DFT results

- ordered In$_{0.5}$Ga$_{0.5}$N [No. 156], (11$\bar{2}$0) slab, 6.7 Å film: PBEsol calculated bandgap 0.91 eV; vs expt.: In0.5Ga0.5N (alloy, wurtzite, P63mc): band gap = 1.75 eV (film, 295 K, optical absorption)
- ZnSiN2 [R3m]: PBE+D3 calculated bandgap 0.74 eV